Computed values

According to DFT (PBEsol), SiO$_{2}$ (silica) (Ama2) has an average volume per atom of 15 Å³/atom. Experiment gives SiO2 (P3221) a volume of 12.56 Å³/atom (diffraction).